According to PW91, Si3CGe2 (space group P3m1) has a ΔEf of 0.3 eV/atom.

According to PBE+rVV10L, Si3C2Ge (space group Cmc21) (remark: doubtful: it includes the strain energy of another functional's geometry) has a ΔEf of 0.1 eV/atom.

At the r2SCAN+D4 level, BiTeI (space group P21/c) (remark: doubtful: it includes the strain energy of another functional's geometry) shows a ΔEf of -0.5 eV/atom. In the lab, BiTeI (P3m1) shows a formation enthalpy of -82.58 kJ/mol, or -0.2853 eV/atom (298 K, EMF data of Aliev and Babanly 2008).

According to DFT-PBEsol, WMoS2Se2 (space group P3m1) (remark: doubtful: it includes the strain energy of another functional's geometry) has a ΔEf of -0.9 eV/atom.